Simulation summary

1. hexagonal boron nitride, +0.5% uniaxial deformation along [11-20]: GFN1-xTB (tight binding) (remark: without LO-TO splitting) highest Γ-point phonon frequency 1248 cm-1 [experimental value: unstrained BN (hexagonal, P63/mmc): highest zone-centre phonon = 1370 cm⁻¹ (Lorentz oscillator parameters from literature infrared data)]
2. KHTe (P21/m): MACE-MPA-0 (machine-learned potential) (remark: without LO-TO splitting) highest Γ-point phonon frequency 2079 cm-1
3. Al8Pt3Hg (Pm-3m): GGA-PBEsol (remark: without LO-TO splitting) highest Γ-point phonon frequency 332 cm-1
4. NbLaSi3 (P63/mmc): GGA-PBEsol (remark: without LO-TO splitting) highest Γ-point phonon frequency 474 cm-1
5. B20 AlPd: HSEsol (remark: without LO-TO splitting) highest Γ-point phonon frequency 348 cm-1
6. Hg4ZnS4Te (I-4): r²SCAN (remark: without LO-TO splitting) highest Γ-point phonon frequency 288 cm-1
7. GaSc5N6 (Pmmm): r²SCAN (remark: without LO-TO splitting) highest Γ-point phonon frequency 680 cm-1
8. Ti2Ni (I4/mmm): LDA (remark: without LO-TO splitting) highest Γ-point phonon frequency 333 cm-1
9. MgSrO2 (P3121): MACE-MPA-0 (machine-learned potential) (remark: without LO-TO splitting) highest Γ-point phonon frequency 597 cm-1
10. Sc3LuN4 (P-43m): PET-MAD-S 1.6+D3(BJ) (machine-learned potential) (remark: without LO-TO splitting) highest Γ-point phonon frequency 604 cm-1
11. ScNbO4 (C2/c): GGA-PBEsol (remark: without LO-TO splitting) highest Γ-point phonon frequency 797 cm-1
12. VBaPO6 (P312), fixed BaVAsO6 cell: r2SCAN+D3(BJ) (remark: without LO-TO splitting) highest Γ-point phonon frequency 762 cm-1
13. PbGe (Imm2): LDA (remark: without LO-TO splitting) highest Γ-point phonon frequency 234 cm-1
14. CaAg2Sn3 (P6/mmm), on the lattice of BaAg2Sn3: HSEsol (remark: without LO-TO splitting) highest Γ-point phonon frequency 169 cm-1
15. T2-Al2MgC2 (P-3m1): GGA-PBEsol (remark: without LO-TO splitting) highest Γ-point phonon frequency 651 cm-1
16. IrPtTiMg (F-43m): SOGGA11 (remark: without LO-TO splitting) highest Γ-point phonon frequency 323 cm-1
17. Pb2HfGeO8 (Cmm2): r²SCAN (remark: without LO-TO splitting) highest Γ-point phonon frequency 759 cm-1
18. CaZnP (C2/m), +3% uniaxial strain along [010]: r²SCAN (remark: without LO-TO splitting) highest Γ-point phonon frequency 285 cm-1
19. Hg3CdSTe3 (Amm2), (001) in-plane biaxial strain of +0.8%: GAM (remark: without LO-TO splitting) highest Γ-point phonon frequency 176 cm-1
20. Hg5S4Te (P3m1): MACE-MPA-0 (machine-learned potential) (remark: without LO-TO splitting) highest Γ-point phonon frequency 253 cm-1
21. HgBa2Ge (Fm-3m), fixed Sr2HgGe cell: PET-OMAD-S (machine-learned potential) (remark: without LO-TO splitting) highest Γ-point phonon frequency 122 cm-1
22. InNi3Zn2 (R-3m): GGA-PBEsol (remark: without LO-TO splitting) highest Γ-point phonon frequency 362 cm-1
23. TlBiSe2 (R3m): r²SCAN (remark: without LO-TO splitting) highest Γ-point phonon frequency 152 cm-1
24. Zn4Te3O (P-43m): r²SCAN (remark: without LO-TO splitting) highest Γ-point phonon frequency 335 cm-1